Compound, Space group, Case, lab value, Method, Remark, Result
rucklidgeite (PbBi₂Te₄), R3̄m, "two-dimensional (2D) nanosheet, N = 2 layers", -, rev-vdW-DF2, -, cleaving energy 0.3 J m⁻²
BN, P-6m2, "sheet, 2 layers", -, rev-vdW-DF2, doubtful, ionization energy 6.0 eV
BaSrHfTiO6, F-43m, -, -, GGA-PBE, -, computed bandgap 2.4 eV
Hf3SeS5, P31m, "sheet, 1 layer", "bulk Hf3SeS5 (alloy, P-3m1): band gap 1.73 eV (300 K, optical absorption edge)", HSE, -, computed bandgap 1.9 eV
GaAl2N3, Imm2, "(010) surface, 4.7 Å film", -, PBE+D3(BJ), -, E_surf 2.7 J m⁻²
MnP-type PdSi, Pnma, "(100) surface, 11.1 Å film", -, GGA-PBEsol, -, DOS near EF (about ±0.2 eV) 0.372 states/eV per atom
ScBiAl2O6, R3, -, -, B3LYP, -, computed bandgap 4.6 eV
P-AuBr, -, "two-dimensional (2D) nanosheet, N = 2 layers", -, PBE+D3(BJ), -, conduction-band effective mass 0.76 mₑ
(111)-oriented L12 VPt₃ surface, -, thickness t = 6.7 Å, -, GGA-PBEsol, -, E_surf 2.1 J m⁻²
Ga1 N2 Sc1, R3̄m, -, -, GGA-PBE, -, a 3.137 Å; unit cell dimension c 14.92 Å; density ρ 5.589 g/cm^3; mean distance to the closest neighbouring atom 2.185 Å; shortest nearest-neighbor distance 2.173 Å
Hg5In2Te8, I-4m2, "Tl substituting for Hg (site 1 of 2), 1 in 10", -, r²SCAN, doubtful: it includes the strain energy of another functional's geometry, substitution energy 0.3 eV
S2 W1, -, "W-site vanadium in a sheet, biaxial strain ε∥ = +0.5%, V doping level 8.33%", -, GGA-PBEsol, -, vacuum work function 5.7 eV
SnPtSe4, P-3m1, "I substituting for Se (next to 3 Sn), 1 in 16", -, LDA, -, DOS near EF (about ±0.4 eV) 0.266 states/eV per atom
Cd1 S1, I4̄m2, "neutral S self-interstitial, in-plane strain: -0.5% biaxial, plane: (001), cell size: 32 atoms, μ_S at the S-rich limit", -, SevenNet-0 (machine-learned potential), -, energy of formation 1.2 eV
Ir3 O8 Rh1, Cmmm, "Ir-site In (site 2 of 2), on 1 of 6 sublattice sites", -, GGA-PBE, -, DOS near EF (about ±0.4 eV) 0.485 states/eV per atom
Mo3 S8 W1, Cm, -, -, r2SCAN+D3(BJ), -, a 10.99 Å; lattice parameter b 6.344 Å; unit cell dimension c 6.413 Å; density ρ 5.644 g/cm^3; mean distance to the closest neighbouring atom 2.399 Å; lattice angle β of the conventional cell 106.6 degrees
MgSc2Al, -, "(110) film, about 7 Å thick", -, GGA-PBEsol, -, vacuum work function 4.0 eV
α-Sr2VO4, I4/mmm, "(001) surface, 12.6 Å film", -, r²SCAN, -, mean distance to the closest neighbouring atom 2.112 Å; vertical distance between the film's topmost and bottommost nuclei 10.31 Å; shortest nearest-neighbor distance 1.897 Å
(101̄0)-oriented Au1 Cd1 Sn2 surface, P3̄m1, thickness t = 11.7 Å, -, GGA-PBEsol, -, computed bandgap 0.0 eV
SnSi2Ge3, P3m1, "neutral Si-on-Ge antisite (next to 3 Si and 1 Sn), 24-atom cell, from the pure elements", -, PET-OMAD-S (machine-learned potential), -, energy of formation 0.1 eV
(010)-oriented O4 Si1 Ti1 surface, Cmmm, thickness t = 6.2 Å, -, GGA-PBE, -, EA 6.2 eV
(110)-oriented L10 TiGa surface, -, thickness t = 9.8 Å, -, SCAN, -, DOS near EF (about ±0.2 eV) 0.715 states/eV per atom
(110)-oriented Al1 Cu1 Ga1 surface, F4̄3m, thickness t = 6.1 Å, -, PET-OMat-S (machine-learned potential), -, E_surf 1.1 J m⁻²
InGaAsSb, R3m, "(11-20) surface, 8.5 Å film", -, RPBE, doubtful: it includes the strain energy of another functional's geometry, E_surf 0.2 J m⁻²